Within revPBE, α-zirconium is found to have an a-axis lattice constant of 3.252 Å and a unit-cell edge length c of 5.196 Å. When Zr (P63/mmc) is measured, a = 3.23, c = 5.13 Å (hexagonal). hemimorphite (Zn<sub>4</sub>Si<sub>2</sub>O<sub>7</sub>(OH)<sub>2</sub>·H<sub>2</sub>O) was studied in rVV10, where its a-axis lattice constant equals 8.489 Å, its lattice parameter b equals 10.868 Å and its unit-cell edge length c equals 5.146 Å. Measurements on Zn4Si2O7(OH)2·H2O (Imm2) find a = 8.388, b = 10.718, c = 5.131 Å (diffraction, on the paper's own axes). Cs2AgVS4 (Fddd) was studied in BEEF-vdW, where its a-axis lattice constant equals 5.952 Å, its lattice parameter b equals 14.433 Å and its unit-cell edge length c equals 24.962 Å. Experimentally, Cs2AgVS4 (Fddd) has a = 5.846, b = 13.943, c = 24.241 Å (on the paper's own axes). Within HSE06+D3, cubic strontium titanate is found to have an a-axis lattice constant of 3.861 Å. In experiments on it, a = 3.91 Å (single crystal, 298 K, (110)-oriented substrate, X-ray diffraction). Within optB88-vdW, AlB2-type HfB2 (P6/mmm) is found to have an a-axis lattice constant of 3.140 Å and a unit-cell edge length c of 3.507 Å. When HfB2 (P6/mmm) is measured, a = 3.142, c = 3.477 Å (AlB2 type). ferroelectric lithium tantalate (R3c) was studied in vdW-DF-cx, where its a-axis lattice constant equals 5.152 Å and its unit-cell edge length c equals 13.801 Å. Experiment gives LiTaO3 (R3c) a = 5.154, c = 13.783 Å (293 K, diffraction). Within rev-vdW-DF2, zhangpeishanite (barium fluorochloride) is found to have an a-axis lattice constant of 4.377 Å and a unit-cell edge length c of 7.231 Å. When it is measured, a = 4.394 Å (PbFCl type). Within optB86b-vdW, diamond-cubic germanium (Fd-3m) is found to have an a-axis lattice constant of 5.713 Å. In experiments on it, a = 5.658 Å (diamond, table headed low temperature).